crystal	space group	system	experiment	method	remark	result
U2Nb3Al2Si2	Pnma	-	-	DFT-r2SCAN	-	calculated density 8.46 g cm⁻³; ΔE vs. competing phases 129 meV/atom; cohesion energy 5.59 eV/atom; D(E_F) 0.62 per eV per atom
monoclinic Li₆CdGe₃Te₂Se₄S₄	#7	-	-	DFT-r2SCAN	-	average volume per atom 24 Å3/atom
W3N4	R-3m	-	W3N4 (Pm-3m): volume 10.01 Å³/atom (diffraction)	r²SCAN+rVV10	-	average volume per atom 11 Å3/atom
trigonal NiPt₂	#164	-	-	DFT-r2SCAN	-	calculated bandgap 0.0 eV
tetragonal Al₈Sb₃As₅	#111	-	-	r²SCAN+rVV10	-	K_0 68 GPa
UCN	C2/m	-	-	DFT-r2SCAN	-	E_form -0.9 eV/atom
tetragonal K₃Ta(O₂)₄ (potassium tetraperoxotantalate)	#121	-	-	r²SCAN+rVV10	-	average volume per atom 15 Å3/atom
tetragonal La₂SiC (1 0 0) surface	#122	-	-	DFT-r2SCAN	-	surface energy per unit area 0.8 J m⁻²
triclinic AgBi₈Sc₇(BO₃)₁₆	#1	-	-	r²SCANh	-	average volume per atom 11 Å3/atom
orthorhombic NiPtPb₃	#62	-	-	DFT-r2SCAN	-	E_form -0.1 eV/atom
orthorhombic Y₂Mg₇OsAu₈Sn₉	#44	-	-	DFT-PBEsol	-	magnetic moment 0.0 μB/atom
trigonal GaBi (gallium bismuthide)	#164	-	-	r²SCAN+rVV10	-	magnetic moment 0.0 μB/atom
chalcopyrite beryllium silicon nitride (1 1 0) surface	-	-	-	r²SCAN+rVV10	-	surface energy per unit area 3.0 J m⁻²
tetragonal Re₅GeB₂	#140	-	-	DFT-r2SCAN	-	average volume per atom 12 Å3/atom
tetragonal NaSc₅Ir₄Ag₂	#139	-	-	DFT-r2SCAN	-	magnetic moment 0.0 μB/atom
HfAlSi	Cmcm	(010) surface	-	DFT-r2SCAN	-	surface energy per unit area 1.4 J m⁻²
cubic AlZr₆N₈	#225	-	-	the RPA on the rivals' mixture (on r²SCAN's orbitals)	-	energy above the mixture of competing phases (RPA) 61 meV/atom
hexagonal ZrNiGe	#189	-	-	r²SCAN+rVV10	-	average volume per atom 15 Å3/atom
Ni2Sn	P63/mmc	(0001) surface, no spin	-	DFT-PBEsol	perhaps lowered by a distortion	surface energy per unit area 1.3 J m⁻²
tetragonal Li₂ZnSnS₄ (1 0 2) surface	#82	-	-	band alignment in G0W0 (on r²SCAN's bands)	-	G0W0 ionization potential 7.76 eV; G0W0 electron affinity 3.81 eV
Pt7Al	P4/mbm	-	-	DFT-r2SCAN	the magnetic order is undecided	magnetic moment 0.1 μB/atom
breithauptite (NiSb)	P63/mmc	(21-30) surface, no spin	-	DFT-PBEsol	-	surface energy per unit area 1.1 J m⁻²
rhombohedral Ba₂Pt (0001) surface	#166	-	-	r²SCAN+rVV10	-	electron work function 2.6 eV
tetragonal TaWSb	#129	-	-	DFT-r2SCAN	-	calculated density 13.10 g cm⁻³; ΔE vs. competing phases 167 meV/atom; cohesion energy 6.14 eV/atom; D(E_F) 0.57 per eV per atom